Task: estimate the rev-vdW-DF2 result for hexagonal TaWTe4 (P-6m2).
Answer: volume 26.2 Å³ per atom

Q: What does RPBE give for zinc blende BeO?
A: The volume is 7.3 Å³ per atom.
In the lab, BeO (P63mc) shows a volume of 6.90 Å³/atom (diffraction).

Q: What does DFT (PBEsol) give for monoclinic AgCrO2 (C2/m) (-1% (100) biaxial strain)?
A: The longest distance from Ag to its first shell of neighbours is 2.087 Å and the strain normal to the (100) plane is 1.090 %.

Q: What does GFN1-xTB (tight binding) give for orthorhombic B4NP2As (Amm2)?
A: The volume is 10.8 Å³ per atom.

Q: What does SevenNet-0 (machine-learned potential) give for tetragonal BiInO2S (I4mm)?
A: The volume is 16.7 Å³ per atom.

Q: What does DFT (PBE) give for rhombohedral WTaCAl (R3m)?
A: The elastic constant C44 is -4.87 GPa.

Task: estimate the r2SCAN meta-GGA result for orthorhombic ordered Ta0.5Nb0.5As0.5P0.5 (Pmm2) (biaxially strained by +1.5% in the (001) plane, cell otherwise fixed).
Answer: mean distance to the nearest neighbour 2.587 Å, shortest distance from As to its first shell of neighbours 2.628 Å and longest distance from As to its first shell of neighbours 2.638 Å

Q: What does DFT (PBEsol) give for MnNi (R-3m) (remark: doubtful)?
A: The density of states within about 0.2 eV of the Fermi level is 1.647 states/eV per atom and the mean Fermi velocity is 2.793 10⁵ m/s.

Task: estimate the DFT (PBE) result for monoclinic Nb2TiVO8 (C2/m) ([010]–[001] shear strain: +4.5%).
Answer: density of states within about 0.4 eV of the Fermi level 0.476 states/eV per atom, spin polarisation near the Fermi level 56.20 %, largest spin moment on one atom 1.794 μB, energy relative to the unstrained cell 6.759 meV/atom and shear stress 4.258 GPa

Q: What does MACE-MPA-0 (machine-learned potential) give for Pb3ZrTi2O9 (P4mm)?
A: The volume is 14.7 Å³ per atom.

Task: estimate the MACE-MPA-0 (machine-learned potential) result for orthorhombic CrNi2B3 (Amm2) (remark: without LO-TO splitting).
Answer: highest zone-center phonon 709 cm⁻¹

Q: What does DFT (PBE) give for AlSc4N5 (I4/m)?
A: The computed smallest direct gap is 1.142 eV.